{"formula": "Ge₃O₈Pb", "sg": "Cmmm, no. 65", "xc": "MACE-MPA-0 (machine-learned potential)", "lowest optical phonon at the zone centre (negative if imaginary) [cm⁻¹]": 91.78}
{"formula": "KLaO₆Ti₂", "sg": "Fm3̄m, no. 225", "xc": "DFT-r2SCAN", "remark": "doubtful", "hole mass (harmonic mean over directions) [m_e]": 1.243}
{"formula": "3C-silicon carbide", "case": "-0.5% biaxial strain in the (001) plane", "experiment": "unstrained SiC (3C (zinc blende), F-43m): highest zone-centre phonon 797.5 cm⁻¹ (292 K, FTIR reflectance)", "xc": "DFT-PBEsol", "remark": "without LO-TO splitting", "highest zone-center phonon frequency [cm⁻¹]": 794}
{"formula": "MnTe", "sg": "Fm-3m", "case": "spins alternating (001) planes", "experiment": "MnTe (B8, P63/mmc): optical gap 1.3 eV", "xc": "PW91", "calculated band gap [eV]": 0.00}
{"formula": "PtS₆TiZr", "case": "free-standing 2D crystal, +1.5% biaxial strain in its plane", "xc": "GFN1-xTB (tight binding)", "remark": "doubtful", "mean electron effective mass [electron masses]": 3.69}
{"formula": "wurtzite gallium antimonide", "sg": "P6₃mc, no. 186", "experiment": "GaSb (P63mc): band gap 0.84 eV (nanostructure, monochromated valence EELS onset)", "xc": "GW (G₀W₀@PBE)", "calculated band gap [eV]": 0.68}
{"formula": "OsZr", "sg": "Pm3̄m, no. 221", "xc": "DFT-PBE", "density of states within about 0.2 eV of the Fermi level [states/eV per atom]": 0.237}
{"formula": "CaF2-type cobalt disilicide", "case": "+3% uniaxial strain along [111], other dimensions held", "xc": "DFT-r2SCAN", "calculated band gap [eV]": 0.00}
{"formula": "TaVW2S8", "sg": "Pmm2", "xc": "DFT-r2SCAN", "net magnetic moment [μB per atom]": 0.15}
{"formula": "Co₂O₄Ru", "sg": "Imma, no. 74", "xc": "DFT-PBE", "lattice constant a [Å]": 5.557, "lattice constant b [Å]": 5.957, "lattice constant c [Å]": 8.626, "density [g/cm³]": 6.581, "mean distance to the nearest neighbour [Å]": 1.953}
{"formula": "CaFCl", "sg": "P4/nmm", "case": "+0.75% biaxial strain in the (001) plane", "experiment": "unstrained CaFCl (P4/nmm): volume 17.23 Å³/atom (diffraction)", "xc": "MACE-MPA-0 (machine-learned potential)", "volume [Å³ per atom]": 17.5}
{"formula": "MnSO4", "sg": "Cmcm", "case": "-0.75% biaxial strain in the (100) plane", "xc": "DFT (LDA)", "net magnetic moment [μB per atom]": 0.83}
{"formula": "ZrTiN2", "sg": "P3m1", "case": "-0.5% biaxial strain in the (0001) plane", "xc": "PET-OMAD-S (machine-learned potential)", "volume [Å³ per atom]": 10.5}
{"formula": "cobalt(II) chloride", "sg": "C2/m, no. 12", "experiment": "CoCl2 (R-3m): ordered moment 3.15 μB (for Co, 4.2 K)", "xc": "r2SCAN+rVV10", "largest spin moment on one atom [μB]": 2.596}
{"formula": "wurtzite ZnSe", "sg": "P63mc", "experiment": "band gap 2.8 eV (wurtzite)", "xc": "HSEsol", "calculated band gap [eV]": 2.16}
{"formula": "CN₂Ru₃", "sg": "Amm2, no. 38", "xc": "DFT-r2SCAN", "formation energy [eV per atom]": 0.62}